| Formula | Space group | Case | lab value | Theory | Remark | Result |
|---|---|---|---|---|---|---|
| TlTeS | No. 1 | - | - | HSE06 hybrid DFT | - | lattice constant a 4.629 Å; lattice constant b 6.982 Å; lattice constant c 7.002 Å; density 6.129 g/cm³; mean distance to the nearest neighbour 2.663 Å; mean distance from Tl to its 2 nearest neighbours 3.081 Å |
| Sr2PdPt | No. 160 | - | - | WC | - | elastic Debye temperature 125.9 K |
| AgAuSn2 | No. 123 | - | - | PET-OMat-S (machine-learned potential) | - | energy of formation 0.00 eV per atom |
| MoRh2Zn | No. 139 | constrained to the TaRh2Zn lattice | - | PBEsol+DMFT | - | largest lasting moment of a d shell in the paramagnet 0.371 μB; largest instantaneous moment of a d shell 1.831 μB; mass enhancement of the quasiparticles 1.258 |
| CaZrHf2O7 | No. 5 | biaxial ε∥ = +2%, (001) plane | - | HSE06 hybrid DFT | - | computed smallest direct gap 6.158 eV; energy relative to the unstrained cell 7.524 meV/atom; mean in-plane stress, positive in tension 3.829 GPa |
| In | R-3m | - | - | r2SCAN meta-GGA | doubtful | mean Fermi velocity 11.74 10⁵ m/s |
| Sc3GaAl2N6 | No. 156 | - | - | MACE-MPA-0 (machine-learned potential) | - | lowest optical phonon at the zone centre (negative if imaginary) 70.46 cm⁻¹ |
| Bi4O7 | No. 2 | +3% biaxial strain in (100), no Poisson relaxation | - | GGA-PBEsol | without LO-TO splitting | top optical phonon 583 cm⁻¹ |
| K2Pt3Se4 | No. 69 | - | - | RS-DDH | - | computed band gap 1.92 eV |
| La3NOS2 | No. 12 | applied [100]–[010] shear of +2.25% | - | GGA-PBEsol | - | computed band gap 1.82 eV |
| ScAsO3 | No. 160 | - | - | HSE06 hybrid DFT | - | energy of formation -2.49 eV per atom |
| Ta2MoPd | No. 123 | - | - | EAM (force field) | - | shear modulus (Hill average) 64.24 GPa; Young's modulus (Hill average) 175.2 GPa; elastic constant C11 266.3 GPa; elastic constant C12 182.0 GPa; elastic constant C13 191.5 GPa; elastic constant C33 260.6 GPa |
| Al2B | No. 164 | constrained to the Al2C lattice | - | r²SCAN+rVV10 | - | density of states within about 0.2 eV of the Fermi level 0.330 states/eV per atom; mean Fermi velocity 9.365 10⁵ m/s |
| SrMg2Ti2O7 | No. 44 | -3% strain along the [100] axis, no transverse cell relaxation | - | RS-DDH | - | computed band gap 4.32 eV |
| cesium hexafluoroaurate | No. 166 | +1% biaxial strain in (0001), no Poisson relaxation | unstrained CsAuF6 (R-3): highest zone-centre phonon = 640 cm⁻¹ (powder, infrared absorption) | HSE06 hybrid DFT | without LO-TO splitting | top optical phonon 640 cm⁻¹ |
| Ga2NAs | P3m1 | +1% biaxial strain in the (0001) plane | - | HISS | - | volume 16.6 Å³ per atom |
| MgAg2SnS4 | No. 111 | - | - | HSE06 hybrid DFT | - | computed smallest direct gap 1.658 eV |
| Cd2Be2S3Se | R3m | -1% uniaxial strain along [1-100] | - | SOGGA11 | - | volume 20.7 Å³ per atom |
| Al3PN2 | No. 156 | - | - | GGA-PBEsol | - | bulk modulus 128 GPa |
| TiRh2Al3 | No. 123 | +1.5% biaxial strain in (001), no Poisson relaxation | - | HSE06 hybrid DFT | - | computed band gap 0.00 eV |
| Ag2CuTaTe4 | No. 111 | - | - | GGA-PBEsol | - | hole mass (harmonic mean over directions) 0.499 m_e; shear modulus (Hill average) 14.40 GPa; Young's modulus (Hill average) 36.49 GPa; elastic constant C11 49.70 GPa; elastic constant C12 12.68 GPa |
| In5P2As3 | I-4m2 | - | - | GFN1-xTB (tight binding) | without LO-TO splitting | top optical phonon 340 cm⁻¹ |
| Mo5Si | No. 65 | - | - | HISS | - | computed band gap 0.00 eV |
| Ag2HgSnS3Se | No. 8 | -1% [010] uniaxial strain | - | GGA-PBEsol | - | energy relative to the unstrained cell 0.316 meV/atom; uniaxial stress, positive in tension -0.413 GPa |
| Al2PAs | P3m1 | +3% uniaxial strain along [0001], other dimensions held | - | mBJ | - | computed smallest direct gap 2.749 eV |
| CuGe2Te3 | No. 44 | - | - | r2SCAN meta-GGA | - | volume 25.3 Å³ per atom |
| Al7As5Sb2 | No. 119 | - | - | HSE06 hybrid DFT | - | computed smallest direct gap 1.701 eV |
| SrInGeH | No. 156 | - | - | GGA-PBEsol | - | lowest optical phonon at the zone centre (negative if imaginary) 103.2 cm⁻¹ |
| CuBiS2 | No. 166 | - | - | r²SCAN+D4 | without LO-TO splitting | top optical phonon 426 cm⁻¹ |
| BaCaCdS3 | No. 63 | - | - | GGA-PBEsol | - | mean electron mass 0.56 electron masses |
| ZrSnO4 | No. 19 | - | - | r2SCAN meta-GGA | - | mean distance from Sn to its 7 nearest neighbours 2.144 Å |
| TiIr2Al | No. 225 | - | - | SOGGA | - | volume 14.0 Å³ per atom |